crystal; symmetry; system; experiment; theory; remark; result
WMo2; P-3m1; (0001) surface, 8.2 Å film; -; r2SCAN; -; density of states within about 0.2 eV of the Fermi energy 0.776 states/eV per atom
Al2GaAs3; P3m1; neutral arsenic vacancy defect (v(As)) (next to 3 Al and 1 Ga), +1% equibiaxial strain in (0001) ∥ cubic {111}, supercell size: 54 atoms, pure elemental reservoirs; -; r2SCAN; doubtful: it includes the strain energy of another functional's geometry; energy of formation 4.45 eV
rutile tin(IV) oxide; P4_2/mnm; (100) slab, d_slab = 11.9 Å; SnO2 (rutile, P42/mnm): ionisation energy 8.5 eV; HSE06@PBE; -; VBM depth below vacuum 9.30 eV
Cr2I3Br3; -; sheet; -; HSE06; -; magnetic moment per atom 0.75 μ_B/atom
zinc-blende AlP; F-43m; (110) surface, 5.8 Å film; -; LDA; -; VBM depth below vacuum 5.62 eV
Zr3C2; R-3c; neutral carbon vacancy defect (v(C)), calculated in a cell of 30 atoms; -; PBEsol; -; density of states within about 0.4 eV of the Fermi energy 0.653 states/eV per atom
SnSi4C3Ge2; Cm; -; -; PBE+D3(BJ); -; density of states within about 0.4 eV of the Fermi energy 0.160 states/eV per atom
Pd; Fm-3m; (001) surface, 7.9 Å film; bulk Pd (Fm-3m): band gap 0 eV (a metal, no gap); PBE; -; calculated bandgap energy 0.00 eV
Al8P7As; R3m; neutral Al vacancy (site 2 of 8), 48-atom cell; -; PBE; doubtful: the moment doesn't fit the electron count, so bands are partly filled on this k-mesh; "cell spin magnetic moment 1.251 Bohr magnetons; highest spin moment of any atom 0.264 Bohr magnetons"
ordered Sr0.5Ca0.5H2; Pmn2_1; (100) slab, d_slab = 9.3 Å; -; optB88-vdW; -; VBM depth below vacuum 4.39 eV
TaMoN2; P-3m1; -; -; PBEsol; -; density of states within about 0.4 eV of the Fermi energy 0.378 states/eV per atom
CuAu-type BiLi; -; zinc substitutional on lithium (Zn(Li)), 25% Zn doping; -; r2SCAN; -; "lattice parameter along the a axis 3.379 Å; average distance from the impurity site to the 12 nearest atoms 3.236 Å"
ordered Ge0.1Si0.9; R3m; neutral antisite germanium on the silicon sublattice (Ge(Si)) (site 3 of 9), germanium-rich, 30 atoms/cell; -; WC; doubtful: it includes the strain energy of another functional's geometry; energy of formation 0.06 eV
ordered K0.75Na0.25H; Pm-3m; -; -; PET-OMAD-S (machine-learned potential); -; volume 20.2 A^3/atom
BiSbSe2Te; C2/m; -; -; PBE+D3(BJ); doubtful: the gap is so narrow that the bands may be inverted; electron band mass 0.10 m_e
ZrSi2; Fddd; (110) surface, 11.0 Å film; -; PBE; -; "average nearest-neighbor distance 2.567 Å; distance between the top and bottom atomic planes of the slab 10.02 Å; shortest interatomic contact 2.411 Å"